Simulation summary

Crystal & Symmetry & Case & lab value & Functional & Remark & Result \\
\hline
LaBiAl$_{2}$O$_{6}$ & P4/nbm & - & - & LAK & - & calculated E$_{g}$ 3.60 eV \\
Nb$_{2}$MoGeSi$_{5}$ & Cm & - & - & DFT-PBE & - & cell volume per atom 14.8 Å³ per atom \\
aluminium oxychloride & Pmmn & +2% axial strain in the [100] direction & - & HSE06@PBE & - & calculated E$_{g}$ (direct) 7.382 eV \\
tetragonal BTO & P4mm & -0.8% axial strain in the [001] direction & - & rigid-ion Morse (force field) & doubtful & total energy per atom referenced to zero strain 0.336 meV per atom; uniaxial stress (+ tensile, − compressive) -1.077 GPa \\
Y2GaAlN4 & Cm & - & - & DFT-PBEsol & - & electron band mass 0.20 m_e \\
titanium orthosilicate & Cmmm & - & - & DFT-PBEsol & - & ΔE$_{f}$ -2.92 eV/atom \\
CoCl2 & - & sheet & - & hybrid DFT (HSE06) & - & CBM depth below vacuum 3.90 eV \\
ReVS2Se2 & P-6m2 & - & - & PBE+D3(BJ) & - & calculated E$_{g}$ 0.00 eV \\
La$_{2}$FeAlO$_{6}$ & Pmmm & - & - & rev-vdW-DF2 & - & net magnetization 0.20 Bohr magnetons per atom \\
Cs$_{2}$HgS$_{2}$ & Pbam & - & - & DFT-PBE & - & calculated E$_{g}$ 2.30 eV \\
CaZnTe$_{2}$ & R$\bar{3}$m & - & - & DFT-PBEsol & - & mass density 5.566 g/cm³; nearest-neighbor distance averaged over all atoms 2.938 Å; cell parameter a 4.208 Å; c lattice constant 21.05 Å; average of the 6 shortest interatomic distances from the Ca site 3.129 Å \\
As1 Cu1 O6 Sr2 & Fm-3m & same cell size and shape as Sr2CuSbO6 & - & DFT-PBEsol & - & density of states within about 0.2 eV of the Fermi energy 0.753 states/eV per atom \\
In$_{3}$P$_{2}$As & P3m1 & +1.5% isotropic strain within the (0001) plane & - & DFT (LDA) & - & lattice strain Δd/d$_{0}$ of the (0001) planes -0.922 % \\
PZO & P4mm & in the unit cell of PbTiO$_{3}$ & unstrained PbZrO3 (Pbam): static permittivity = 200 & DFT-PBEsol & - & total (electronic + ionic) dielectric constant 106.4 \\
CsBa$_{2}$PI$_{2}$ & P$\bar{6}$m2 & [0001], [11$\bar{2}$0] shear strain component = +3.38% & - & PBE+D3 & - & wavenumber of the lowest-lying optical phonon at the Brillouin zone centre (negative if imaginary) 30.40 cm^-1 \\
LiSnO$_{3}$ & P4mm & - & - & MACE-MPA-0 (machine-learned potential) & - & ΔE$_{f}$ -1.43 eV/atom \\
GeSi$_{3}$ & P3m1 & -2.4% isotropic strain within the (0001) plane & Si0.75Ge0.25 (diamond-type random alloy, Fd-3m): highest zone-centre phonon = 502 cm⁻¹ (film, 300 K, Raman scattering) & Tersoff (force field) & without LO-TO splitting & ω$_{max}$(Γ) 547 cm^-1 \\
WTiO$_{4}$ & I$\bar{4}$m2 & [100], [001] shear strain component = +1.2% & - & DFT (LDA) & - & density of states within about 0.2 eV of the Fermi energy 0.328 states/eV per atom \\
PdPt3GeSi3 & Pm & - & - & rev-vdW-DF2 & - & density of states within about 0.2 eV of the Fermi energy 0.260 states/eV per atom \\
TaNbMo$_{2}$P$_{4}$ & Pmm2 & - & - & DFT-PBEsol & - & cell volume per atom 14.8 Å³ per atom \\
La$_{2}$Ag$_{4}$CdGa & R$\bar{3}$m & - & - & DFT-PBE & - & density of states within about 0.2 eV of the Fermi energy 0.535 states/eV per atom \\
CsAlSiO$_{4}$ & C2 & - & - & DFT-PBEsol & - & relative energy vs. Pna21 ordering 15.15 meV per atom \\
luzonite-type InGa$_{3}$N$_{4}$ & - & - & - & DFT (LDA) & without LO-TO splitting & ω$_{max}$(Γ) 668 cm^-1 \\
Ti$_{2}$RuIrO$_{8}$ & Cmm2 & -3% axial strain in the [010] direction & - & SevenNet-0 (machine-learned potential) & - & total energy per atom referenced to zero strain 8.365 meV per atom; uniaxial stress (+ tensile, − compressive) -8.117 GPa \\